Calculated properties

According to GGA-PBEsol, SnGe3Si2N8 (R-3m) (remark: without LO-TO splitting) has a highest optical phonon frequency at Γ of 838 cm-1.

At the GGA-PBEsol level, Cu$_2$Si (R$\bar{3}$m) shows a lowest zone-center optical phonon frequency (negative if imaginary) of 64.87 cm-1, a phonon contribution to the basal-plane electrical resistivity at 300 K of 10.00 μΩ cm, a phonon-limited resistivity along the c axis at 300 K of 13.41 μΩ cm, an electron-phonon coupling strength λ of 0.453 and a mean free path l$_e$ of conduction electrons at 300 K of 9.292 nm.

At the HSE06+D3 level, CdSe (P3$_2$21) (remark: doubtful) shows a volume of 25.4 A^3/atom. In experiments on CdSe (P63mc), the volume is 28.05 Å³/atom (diffraction).

According to r²SCAN, Mg2Ta2O7 (C2/m) has an avg. NN distance at the Ta site (4 neighbors) of 1.873 Å.

According to GGA-PBEsol, K$_2$HOCl (P2$_1$/m) (+2% strain applied along the [001] axis) has an E(ε) − E(0) of 0.798 meV/atom and a σ$_{uniaxial}$ (tensile > 0) of 0.623 GPa.

According to EV93, BaMg$_2$H$_6$ (P4/mmm) has a direction-averaged optical dielectric constant of 3.436, a direction-averaged n(0) of 1.854 and a linear birefringence (e-ray index minus o-ray index) of -0.120.

According to GGA-PBEsol, LiTiRhPb (F-43m) has a volume of 15.7 A^3/atom.

At the r²SCAN+D3(BJ) level, BiSbOS$_2$ (P4/nmm) (remark: without LO-TO splitting) shows a highest optical phonon frequency at Γ of 499 cm-1.

According to GGA-PBEsol, ScAl$_5$N$_6$ (P$\bar{4}$m2) (ε$_{biax}$ = +1.6% in the (110) plane) has an E(ε) − E(0) of 3.808 meV/atom and an average in-plane stress (tensile positive) of 3.424 GPa.

According to HISS, SnGe5N8 (F-43m) (+1.6% biaxial strain in the (001) plane) has a calculated band-gap energy of 3.65 eV.

At the BEEF-vdW level, Y$_2$ScAg$_3$ (P4/mmm) shows a formation enthalpy of -0.28 eV per atom.

According to PET-MAD-S 1.6 (machine-learned potential), IrZn6 (Fm-3m) (remark: without LO-TO splitting) has a highest optical phonon frequency at Γ of 261 cm-1.

At the TASK level, MgZn$_2$S$_2$Te (P3m1) (same cell size and shape as CdZn$_2$S$_2$Te) shows a calculated minimum direct band gap of 1.830 eV.

According to HSE06, RbCuO (I4/mmm) has a calculated band-gap energy of 2.75 eV.

According to HSE06, HfFe$_4$Pd (F$\bar{4}$3m) (sheared by +6.75% between the [110] and [001] axes) has a D(E) averaged from about 0.2 eV below to about 0.2 eV above E$_F$ of 0.494 states/eV per atom, a degree of spin polarisation around E$_F$ of -23.79 %, a highest spin moment of any atom of 3.111 Bohr magnetons, an E(ε) − E(0) of 16.64 meV/atom and a shear component of the stress tensor of 5.315 GPa.

According to GW (G0W0@PBEsol), SrCa$_5$O$_6$ (C2/m) (ε$_{biax}$ = -1% in the (001) plane) has a calculated minimum direct band gap of 5.988 eV.

According to MACE-MPA-0 (machine-learned potential), RbAgSb2S4 (C2) (on the lattice of RbKSb2S4) (remark: doubtful: a control may not isolate what it is meant to, or may not be quite as described; without LO-TO splitting) has a highest optical phonon frequency at Γ of 323 cm-1.

According to r²SCAN, HfTi$_2$SiC$_4$ (P3m1) has a lowest zone-center optical phonon frequency (negative if imaginary) of 76.23 cm-1, a κ$_l$,avg (300 K) of 34.77 W/(m K), a lattice thermal conductivity perpendicular to the c axis at 300 K of 47.23 W/(m K) and a directionally averaged lattice thermal conductivity at 300 K without isotope scattering of 36.43 W/(m K).

According to PET-OMAD-S (machine-learned potential), SnGeS$_2$Se$_2$ (C2) (remark: doubtful: it relaxed to a cell whose proportions differ from the given one's by over 8%) has a volume of 23.7 A^3/atom.

According to rVV10, PbP2Te4 (R-3m) (remark: without LO-TO splitting) has a highest optical phonon frequency at Γ of 242 cm-1.

According to M05-2X, TlNbO$_3$ (P4mm) has a calculated minimum direct band gap of 5.993 eV.

At the r²SCAN level, YAgAs (P63/mmc) (on the lattice of YPdAs) shows a resistivity ρ at 300 K of 64.2 μΩ cm.

According to PET-MAD-S 1.6 (machine-learned potential), Sr$_2$Ca$_2$Bi$_2$S (I4/mmm) (-3% strain applied along the [001] axis) has a lowest zone-center optical phonon frequency (negative if imaginary) of 44.84 cm-1.

At the GGA-PBEsol level, CdZn$_5$S$_5$Se (P3m1) (remark: doubtful) shows a static dielectric constant κ of 9.4.

At the r²SCAN level, MgCoGe (P4/nmm) (ε$_{biax}$ = -0.75% in the (001) plane) shows a lowest zone-center optical phonon frequency (negative if imaginary) of 148.0 cm-1.

At the GGA-PBEsol level, Zr$_3$P$_4$ (I$\bar{4}$3d) shows an incompressibility of 144 GPa.

At the HSE06 level, TiAg (Pmma) (ε$_{biax}$ = +2.4% in the (010) plane) shows a calculated band-gap energy of 0.00 eV.

At the r²SCAN-L level, Sr$_2$N$_2$Cl (C2/c) shows a formation enthalpy of -1.33 eV per atom.

According to HSE06, RbKZnSn (P2$_1$/m) (ε$_{biax}$ = +2.4% in the (001) plane) (remark: doubtful: the k-points may have missed a band edge, or a crossing of bands) has a calculated band-gap energy of 0.72 eV.

At the PBEsol+D3 level, BeZnSe2 (Pmc21) shows a calculated minimum direct band gap of 2.443 eV.

According to HSEsol+SOC, TiMoZn$_4$ (P4/mmm) has a volume of 14.3 A^3/atom.

At the SG4 level, PtAu (Pmmn) shows a volume of 15.9 A^3/atom.